Simulation summary

MoTe2 [P21/m] by r2SCAN+rVV10, harmonic => softest cell-doubling zone-boundary phonon in r2SCAN (imaginary frequencies given as negative) 5 cm^-1, max. phonon frequency at q = 0 (r2SCAN, without NAC) 280 cm^-1, min ω_opt(Γ) (r2SCAN, < 0 if imaginary) 7 cm^-1, avg. phonon freq. (DFT, r2SCAN) 149 cm^-1, E_ZPE (r2SCAN) 27.8 meV atom⁻¹, upper edge divided by lower edge of the lowest-frequency gap in the r2SCAN phonon spectrum (set to 1 without a gap) 1.06; vs observed: MoTe2 (1T' monoclinic, P21/m): highest zone-centre phonon 270 cm⁻¹ (monolayer, film, 300 K, Raman spectroscopy)
CsAgSe [P63/mmc] by r2SCAN+rVV10, harmonic => softest cell-doubling zone-boundary phonon in r2SCAN (imaginary frequencies given as negative) 26 cm^-1, max. phonon frequency at q = 0 (r2SCAN, without NAC) 150 cm^-1, min ω_opt(Γ) (r2SCAN, < 0 if imaginary) 44 cm^-1, avg. phonon freq. (DFT, r2SCAN) 88 cm^-1, E_ZPE (r2SCAN) 16.4 meV atom⁻¹, upper edge divided by lower edge of the lowest-frequency gap in the r2SCAN phonon spectrum (set to 1 without a gap) 1.24
MgCd3Te4 [P-43m] by r2SCAN+rVV10, harmonic => softest cell-doubling zone-boundary phonon in r2SCAN (imaginary frequencies given as negative) 27 cm^-1, max. phonon frequency at q = 0 (r2SCAN, without NAC) 250 cm^-1, min ω_opt(Γ) (r2SCAN, < 0 if imaginary) 33 cm^-1, avg. phonon freq. (DFT, r2SCAN) 116 cm^-1, E_ZPE (r2SCAN) 21.6 meV atom⁻¹, upper edge divided by lower edge of the lowest-frequency gap in the r2SCAN phonon spectrum (set to 1 without a gap) 1.54
Cd4Te3Se [P-43m] by r2SCAN+rVV10, harmonic => softest cell-doubling zone-boundary phonon in r2SCAN (imaginary frequencies given as negative) 27 cm^-1, max. phonon frequency at q = 0 (r2SCAN, without NAC) 168 cm^-1, min ω_opt(Γ) (r2SCAN, < 0 if imaginary) 34 cm^-1, avg. phonon freq. (DFT, r2SCAN) 106 cm^-1, E_ZPE (r2SCAN) 19.7 meV atom⁻¹, upper edge divided by lower edge of the lowest-frequency gap in the r2SCAN phonon spectrum (set to 1 without a gap) 1
In2Ta3Se6 [P-6m2] by r2SCAN+rVV10, harmonic => softest cell-doubling zone-boundary phonon in r2SCAN (imaginary frequencies given as negative) -17 cm^-1, max. phonon frequency at q = 0 (r2SCAN, without NAC) 264 cm^-1, min ω_opt(Γ) (r2SCAN, < 0 if imaginary) 4 cm^-1, highest phonon frequency calculated with r2SCAN 264 cm^-1, frequency of the most unstable phonon mode in r2SCAN with van der Waals corrections (negative, or 0 if none is unstable) -17 cm^-1